With DFT (PBE), we obtain for CuLi2ClBr2 in P3m1 a ρ of 3.781 g/cm^3, an a-axis lattice constant of 3.864 Å, a c of 9.261 Å and a mean Li-site bond distance (CN = 6) of 2.744 Å.
Calculations on Cu2BaPI in I4mm with DFT (PBE) yield a ρ of 5.493 g/cm^3, an average nearest-neighbor distance of 2.686 Å, an a-axis lattice constant of 4.154 Å, a c of 14.80 Å and a mean I-site bond distance (CN = 9) of 3.526 Å.
Calculations on Ag6NBr3 in Fm-3m with DFT (PBEsol) yield a ρ of 7.018 g/cm^3, an average nearest-neighbor distance of 2.432 Å, an a-axis lattice constant of 9.483 Å and an average Ag-site bond length (first coordination sphere) of 2.143 Å.
Calculations on magnesium silicon phosphide in P3m1 with DFT (r2SCAN) yield a ρ of 2.233 g/cm^3, an average nearest-neighbor distance of 2.269 Å, an a-axis lattice constant of 3.857 Å, a c of 6.597 Å and a mean P-site bond distance (CN = 4) of 2.402 Å. When MgSiP2 (chalcopyrite, I-42d) is measured, the density is 2.3 g/cm³ (298 K, X-ray).
Calculations on Nb3Ta2P5 in C2/m with DFT (r2SCAN) yield a ρ of 8.110 g/cm^3, an average nearest-neighbor distance of 2.486 Å, an a-axis lattice constant of 11.98 Å, a b-axis lattice constant of 3.553 Å, a c of 8.723 Å and a lattice angle β of the conventional cell of 118.7 deg.
Calculations on zinc blende SiGe in F-43m (biaxially strained by -1.6% in the (001) plane) with DFT (PBEsol) yield a ρ of 4.018 g/cm^3, an average nearest-neighbor distance of 2.383 Å, a d_min(Ge–first shell) of 2.383 Å, a largest Ge–ligand distance in the first coordination shell of 2.383 Å and a lattice strain perpendicular to the (001) planes of 1.206 %.
With DFT (PBEsol), we obtain for β-cesium chloride (-2% uniaxial strain parallel to [110]) a ρ of 3.440 g/cm^3, an average nearest-neighbor distance of 3.434 Å, a d_min(Cs–first shell) of 3.434 Å, a largest Cs–ligand distance in the first coordination shell of 3.448 Å and an average transverse strain of 0.722 %. In experiments on unstrained CsCl (halite type, Fm-3m), the density is 3.23 g/cm³ (high-temperature phase).
Calculations on NiAl2 in Fm-3m with DFT (PBEsol) yield a ρ of 4.175 g/cm^3, an average nearest-neighbor distance of 2.441 Å, an a-axis lattice constant of 5.638 Å and a mean Ni-site bond distance (CN = 8) of 2.441 Å.
Calculations on In2B2N3As in Cm with DFT (PBE) yield a ρ of 5.865 g/cm^3, an average nearest-neighbor distance of 1.758 Å, an a-axis lattice constant of 12.15 Å, a b-axis lattice constant of 3.371 Å, a c of 5.618 Å and a lattice angle β of the conventional cell of 115.0 deg.
Calculations on SnTi2CaO6 in Fm-3m with DFT (PBEsol) yield a ρ of 5.003 g/cm^3, an average nearest-neighbor distance of 2.098 Å, an a-axis lattice constant of 7.749 Å and a mean Ca-site bond distance (CN = 12) of 2.740 Å.
Calculations on rock salt rubidium iodide with DFT (r2SCAN) yield a ρ of 3.475 g/cm^3, an average nearest-neighbor distance of 3.702 Å, an a-axis lattice constant of 7.404 Å and a mean I-site bond distance (CN = 6) of 3.702 Å. Measurements on it find a density of 3.55 g/cm³ (cubic, 298 K) and a = 7.34 Å (rock-salt, 298 K, powder X-ray diffraction).
Calculations on lutetium tantalate in I-4m2 with DFT (PBEsol) yield a ρ of 8.187 g/cm^3, an average nearest-neighbor distance of 2.006 Å, an a-axis lattice constant of 3.973 Å, a c of 10.79 Å and a mean Lu-site bond distance (CN = 6) of 2.212 Å. Measurements on LuTaO4 (phase not stated) find a density of 9.75 g/cm³.
Calculations on ZnGa2S4 in Fd-3m with PBE+D3(BJ) yield a ρ of 4.273 g/cm^3, an average nearest-neighbor distance of 2.366 Å, an a-axis lattice constant of 10.12 Å and a shortest interatomic distance involving Ga of 2.450 Å. Experiment gives ZnGa2S4 (thiogallate, I-4) a density of 3.8 g/cm³.
With PBE+D3(BJ), we obtain for 1T-platinum diselenide in P-3m1 a ρ of 9.893 g/cm^3, an average nearest-neighbor distance of 2.527 Å, an a-axis lattice constant of 3.773 Å, a c of 4.805 Å and a mean Pt-site bond distance (CN = 6) of 2.527 Å. When PtSe2 (P-3m1) is measured, the density is 9.53 g/cm³ and a = 3.727 Å (1T bulk).
With DFT (PBEsol), we obtain for AuCuIn4 in I422 a ρ of 9.752 g/cm^3, an average nearest-neighbor distance of 2.810 Å, an a-axis lattice constant of 6.800 Å, a c of 5.302 Å and a mean Au-site bond distance (CN = 10) of 2.842 Å.
Calculations on Nb3Sn3C4Ge2 in P3m1 with rev-vdW-DF2 yield a ρ of 6.280 g/cm^3, an average nearest-neighbor distance of 2.213 Å, an a-axis lattice constant of 3.407 Å, a c of 21.78 Å and an average Nb-site bond length (first coordination sphere) of 2.069 Å.